As4Ca2Pd3Ti (space group No. 115) | r²SCAN | magnetisation μ0M: 0.013 T | P(EF): 45 %
Br6InRb3 (space group No. 14) | r²SCAN | bandgap (r2SCAN, SOC not included): 3.42 eV
K4(CO3)2·3H2O (space group C2/c) | r²SCAN+rVV10 | atomic volume: 11.5 Å3/atom
Co3Ir12Rh (space group No. 123) | r²SCAN | d ln M/d ln V: 1.25 | K: 327 GPa
Cr4MoTi (space group No. 216) | r²SCAN | plasma frequency: 3.94 eV | square root of the mean-square Fermi velocity: 2.78 ×10⁵ m/s | ρ0λ product: 9.61 ×10⁻¹⁶ Ω m²
CuGd2Ni2 (space group No. 71) | r²SCAN | N(EF): 0.72 per eV per atom
O13S2Te2Yb2 (space group No. 2) | r²SCAN | ΔE_hull: 0.0 meV per atom | E_coh per atom: 4.68 eV/atom | theoretical density: 5.22 g cm⁻³ | energy of formation including the spin-orbit interaction: -1.976 eV/atom
BaMnS5Y2 (space group No. 140) | r²SCAN | number of 5p electrons per barium atom in filled states: 6.0 | DOS-weighted average of E − E_VBM over occupied Ba 5p states: -12.55 eV | number of 4d electrons per yttrium atom in filled states: 1.8 | number of 3d electrons per manganese atom in filled states: 5.4 | DOS-weighted average of E − E_VBM over occupied Mn 3d states: -2.59 eV | number of 3p electrons per sulfur atom in filled states: 5.0
CeMgNa2Se4 (space group No. 10) | r²SCAN+rVV10 | energy separation between the two highest valence bands: 0.02 eV
Bi2NaO6Rh (space group No. 146) | HSE | computed Eg: 1.12 eV
CaSi2Zn (space group No. 63) | r²SCAN | volume-normalised absorption cross-section of a small spherical particle in water over 400–700 nm: 15 μm²/μm³ | volume-normalised absorption cross-section of a small spherical particle in water over 700–1350 nm: 4.6 μm²/μm³
AlSnAsO6 (space group P-31c) | r²SCAN | atomic volume: 9.8 Å3/atom
Ag2Ca3Sn (space group No. 164) | r²SCAN | plasma frequency: 3.19 eV | square root of the mean-square Fermi velocity: 5.86 ×10⁵ m/s | ρ0λ product: 31.0 ×10⁻¹⁶ Ω m²
GdI6Rb3 (space group No. 5) | r²SCAN+rVV10 | magnitude of the spin contribution to the gadolinium magnetic moment in the presence of SOC: 6.98 Bohr magnetons | net μ_spin (SOC): 6.98 μB per formula unit
CoGaHfNi (space group No. 216) | HSE | computed Eg (one spin channel): 1.17 eV
ordered Ba0.25Ca0.75Zn (space group No. 123) | r²SCAN | distance between the nearest calcium and zinc atoms: 3.16 Å | distance between the nearest barium and zinc atoms: 3.39 Å
CaGa2LaPt2 (space group No. 164) | r²SCAN | colour parameter L*: 75 | redness (a*): 1 | colour coordinate b*: 11 | CIELAB chroma C*: 11
Ra3Y2O5Cl2 (space group I4/mmm) | r²SCAN | atomic volume: 21.2 Å3/atom
As4Ir3La2Pd (space group No. 115) | r²SCAN | number of 5d electrons per lanthanum atom in filled states: 2.2 | centroid of the occupied La 5d PDOS (EF = 0): -2.89 eV | number of 4f electrons per lanthanum atom in filled states: 0.2 | centroid of the occupied La 4f PDOS (EF = 0): -1.93 eV | number of 5d electrons per iridium atom in filled states: 7.9 | centroid of the occupied Ir 5d PDOS (EF = 0): -3.11 eV
In12RhY4 (space group No. 229) | r²SCAN | bulk modulus: 70 GPa
Fe2SbSe3 (space group No. 6) | r²SCAN | resistivity–mean free path product along the worst axis: 57.6 ×10⁻¹⁶ Ω m²
FeO6PdTe (space group No. 5) | r²SCAN+U (remark: Some of its fitted couplings may be false, so none of these values can be relied on) | ΘCW: -13 K
As2BiY4 (space group No. 63) | r²SCAN+rVV10 | formation energy per atom: -1.36 eV/atom
Ca2Mg(PO4)2·2H2O (space group P-1) | r²SCAN | energy separation between the two highest valence bands: 0.16 eV
BeThN2 (space group Cmcm) | r²SCAN | hole mass along the b-axis: 0.42 m₀ | a-axis hole effective mass: 0.50 m₀ | effective hole mass along the crystallographic c axis: 0.77 m₀
Cs2Pu2O7 (space group C2/m) | r²SCAN+U | ΔE_hull: 0.0 meV per atom | theoretical density: 6.81 g cm⁻³
CrPd2Pt (space group No. 123) | r²SCAN | largest sphere-integrated spin magnetisation: 3.37 Bohr magnetons
B2Ru5SiTi2 (space group No. 127) | r²SCAN | volume-normalised absorption cross-section of a small spherical particle in water over 400–700 nm: 7.7 μm²/μm³ | volume-normalised absorption cross-section of a small spherical particle in water over 700–1350 nm: 3.8 μm²/μm³
ordered Ba0.5Sr1.5Zn (space group No. 12) | r²SCAN (remark: metallic, and in good metals electrons carry most of the heat) | bulk-to-shear modulus ratio: 2.93 | compressional wave velocity: 2.35 km/s | transverse acoustic velocity: 1.14 km/s | average sound velocity: 1.28 km/s | Debye temperature: 109 K | minimum lattice thermal conductivity: 0.21 W/mK
Co3Rh3W2 (space group No. 38) | r²SCAN | formation energy per atom: -0.07 eV/atom
Ca6NPb2 (space group No. 225) | r²SCAN | reflectance at 450 nm: 43 % | reflectance at 550 nm: 49 % | reflectance at 633 nm: 47 % | reflectance at 650 nm: 46 %
CsF7Sb2 (space group No. 15) | r²SCAN | atomic volume: 18.3 Å3/atom; vs experiment: volume = 18.58 Å³/atom (diffraction)